First-principles data

According to r²SCAN, C2HfN2Nb2Ti (P3m1) (1 + 1 superlattice) has a formation energy per atom of -1.21 eV per atom. According to r²SCAN, IIn (Cmcm) has a formation energy per atom of -0.66 eV per atom. When it is measured, the formation enthalpy is -116.3 kJ/mol, or -0.6027 eV/atom (298 K). At the SevenNet-0 (machine-learned potential) level, C2Hf2O2SnTi (Pm) (1 + 1 superlattice) shows a K0 of 105 GPa. At the PBE level, Ge4LaPd4Sr (Pmmn) (2 + 2 superlattice) shows a formation energy per atom of -0.77 eV per atom. According to CHGNet 0.3.0 (machine-learned potential), BaHf2O6Sr (Fm-3m) has a volume of 14.5 Å³ per atom. According to PBE+D3(BJ), cubic AlSb has an empirical-model Hv of 4.453 GPa, a longitudinal sound velocity vl (polycrystalline) of 4.697 km/s, a polycrystalline shear wave velocity of 2.632 km/s and a Debye temperature (elastic) of 283.8 K. In the lab, it shows a Knoop hardness of 4 GPa, a longitudinal speed of sound of 4.91 km/s, a transverse speed of sound of 2.84 km/s and a Debye temperature of 292 K (referred to 0 K). At the PBE level, NbNiSi4Zr2 (Pm) shows a volume of 15.9 Å³ per atom. According to AM05, In2PSb (R3m) has a volume of 30.5 Å³ per atom. At the PBEsol level, Mn2Cd2AsPI2 (P3m1) (1 + 1 superlattice) shows a DOS within ~0.4 eV of EF of 0.403 states/eV per atom, a spin polarization near EF of -8.63 % and a maximum site-projected spin moment of 4.122 Bohr magnetons. At the PET-MAD-S 1.6+D3(BJ) (machine-learned potential) level, KNaLi2Cl2I2 (R3m) (2 + 2 superlattice) shows a formation energy per atom of -1.89 eV per atom. At the r²SCAN+rVV10 level, a two-dimensional crystal of Br2Fe (two layers, turned 180°, Br over Br) shows a net magnetic moment μ of 1.33 μB/atom. According to PBEsol, AuPtY2Zn2 (P4mm) (1 + 1 superlattice) (remark: doubtful: the k-mesh, or the interpolation on it, may be too coarse) has an a of 3.536 Å and a c of 9.151 Å. According to BLYP, Cd2MgZnO4 (P-4m2) (2 + 2 superlattice) (remark: doubtful: it includes the strain energy of another functional's geometry) has a formation energy per atom of -1.62 eV per atom. According to PET-OMAD-S (machine-learned potential), Ga2In2PSb3 (Cmm2) (1 + 1 superlattice) has a VRH shear modulus G of 22.73 GPa, a modulus of elasticity (Hill average) of 59.15 GPa, a highest Γ-point phonon frequency of the simulation cell of 290.0 cm^-1, a VRH Poisson's ratio of 0.301, an empirical-model Hv of 3.432 GPa and a longitudinal sound velocity vl (polycrystalline) of 3.824 km/s. At the PBEsol level, AsCdLaLiSb (Pmmm) (2 + 2 superlattice) shows a volume of 23.2 Å³ per atom. At the vdW-DF-cx level, a sheet of Bi2SeTe2 (two layers, turned 180°, Te over Se) shows a computed bandgap of 0.63 eV.